Computed values

compound; symmetry; system; functional; B0 [GPa]; experimental value
IrPtNiAl3; P4mm; -; DFT-r2SCAN; 209; -
TiSiC2; No. 156; +2% [1-100] uniaxial strain; DFT-PBEsol; 169; -
In2GaN3; Immm; -; MACE-MPA-0 (machine-learned potential); 176; -
B1 lead telluride; -; -; DFT (LDA); 49; bulk modulus 40.1 GPa
YInScN3; No. 156; -; DFT-PBEsol; 185; -
Cu2RhPt; I4/mmm; -; DFT-r2SCAN; 213; -
ZB indium arsenide; -; -; DFT-PBEsol; 56; bulk modulus 57.9 GPa (zincblende)
AlBaGeH; No. 156; -; DFT-PBEsol; 51; -
Ga2Al; No. 225; -; WC; 60; -
YScN2; No. 129; -; MACE-MPA-0 (machine-learned potential); 178; -
KSnBi; P63mc; -; DFT (LDA); 24; -
mixed-valence perovskite AuCsCl3; -; -; DFT-PBEsol; 17; -
B1 cadmium oxide; -; -; DFT (LDA); 163; bulk modulus 140 GPa
Sr2N (strontium subnitride); No. 166; -; PET-OMAD-S (machine-learned potential); 15; bulk modulus 33 GPa (synchrotron powder XRD in a diamond-anvil cell at room temperature)
zinc-blende indium phosphide; -; pressure: 4 GPa; DFT-PBEsol; 85; InP (F-43m) at ambient pressure: bulk modulus 71.1 GPa
MoCu2Al; F-43m; -; MACE-MPA-0 (machine-learned potential); 162; -
ScInN2; P4/nmm; -; DFT-PBEsol; 195; -
Ti2HfCN2; No. 164; -; PET-OMat-S (machine-learned potential); 247; -
NiMoRu2; No. 187; -; PET-OMAD-S (machine-learned potential); 274; -
AlAgRhRu; No. 216; -; MACE-MPA-0 (machine-learned potential); 163; -
cubic lithium sulfide; -; -1.5% equibiaxial strain in (110); DFT-PBEsol; 46; unstrained Li2S (Fm-3m): bulk modulus 52 GPa
Cd3HgTe4; P-43m; -; DFT-PBEsol; 42; -
B2 AgSc; No. 221; -; SCAN; 99; -
Ga2RhLi; No. 225; -; DFT-PBEsol; 123; -
HgK2O2; No. 139; -; PET-OMAD-S (machine-learned potential); 31; -
ZnCdTe2; P-4m2; -; PET-OMAD-S (machine-learned potential); 42; -
Ta2NbCN2; No. 187; -; DFT-PBEsol; 334; -
SnSiC2; No. 115; -; PET-OMAD-S (machine-learned potential); 170; -
Zn4Te3Se; No. 215; -; DFT (LDA); 60; -
Ag2Mo; No. 71; -; PET-OMat-S (machine-learned potential); 137; -
NbTi2CN2; No. 107; -; SevenNet-l3i5 (machine-learned potential); 265; -
KF (potassium fluoride); No. 225; -; DFT-PBEsol; 34; bulk modulus 30.2 GPa (NaCl structure)